DFT results

compound	symmetry	system	method	result	measured
HfAu2Al	Fm-3m	keeping the HfAu2In lattice	PBEsol	theoretical band gap 0.00 eV	-
MoNbSi	P3m1	keeping the TaNbSi lattice	PBEsol	mean distance to the nearest neighbour 2.555 Å; mean distance from the Mo site to its 6 nearest neighbours 2.636 Å	-
KHgAs	P63/mmc	-	LDA	theoretical band gap 0.00 eV	band gap = 0.14 eV (single crystal, thermal activation fit of resistivity)
MgHgS2	P-4m2	-	HSEsol	theoretical band gap 2.05 eV	-
Li2RhAl	F-43m	-	vdW-DF-cx	density of states within about 0.2 eV of the Fermi level 0.335 states/eV per atom; mean Fermi velocity 7.752 10⁵ m/s	-
w-BN	P63mc	+0.75% shear strain between [11-20] and [0001]	PBEsol	lowest optical phonon at the zone centre (negative if imaginary) 468.0 cm⁻¹; mean lattice thermal conductivity at 300 K 712.9 W/(m K); lattice thermal conductivity across the c axis at 300 K 726.9 W/(m K); lattice thermal conductivity along the c axis at 300 K 684.7 W/(m K); mean lattice thermal conductivity at 300 K with a single isotope of each element 1323 W/(m K)	unstrained BN (cubic, F-43m): thermal conductivity = 6 W/(cm K) (polycrystal); unstrained BN (hexagonal): thermal conductivity = 3.9 W/(cm K) (polycrystal, in the basal plane, 298 K, compression-annealed pyrolytic, 2.18 g/cm3, 2 deg mosaic spread, steady-state heat flow); unstrained BN (hexagonal, P63/mmc): thermal conductivity = 1.7 W/(m K) (polycrystal, along c, 298 K, pyrolytic BN, textured)
NiGa2	P-3m1	-	r2SCAN	lowest optical phonon at the zone centre (negative if imaginary) 80.65 cm⁻¹	-
Zn2STe	P3m1	ε_biax = -3% in the (0001) plane	PBEsol	lattice constant a 3.915 Å; lattice constant c 6.766 Å; density 5.371 g/cm³; mean distance to the nearest neighbour 2.373 Å; shortest distance from Te to its first shell of neighbours 2.535 Å; longest distance from Te to its first shell of neighbours 2.621 Å	-
AgGaTe2	I-42d	-	PBEsol	shear modulus (Hill average) 18.15 GPa; Young's modulus (Hill average) 48.48 GPa; elastic constant C11 65.69 GPa; elastic constant C12 41.57 GPa; elastic constant C13 41.44 GPa	-
B20 RuSi	-	-	PET-OMAD-S (machine-learned potential)	shear modulus (Hill average) 90.71 GPa; Young's modulus (Hill average) 236.9 GPa; elastic constant C11 285.0 GPa; elastic constant C12 162.4 GPa; elastic constant C44 117.9 GPa; Poisson's ratio (Hill average) 0.306	-
TaVMoC2	R3m	-	PET-OMat-S (machine-learned potential)	elastic constant C44 114.6 GPa; Poisson's ratio (Hill average) 0.286; longitudinal speed of sound in a polycrystal 6.494 km/s; transverse speed of sound in a polycrystal 3.557 km/s; elastic Debye temperature 522.3 K	-
RbO	P63/mmc	-	HSE06@PBE	theoretical band gap 4.07 eV	-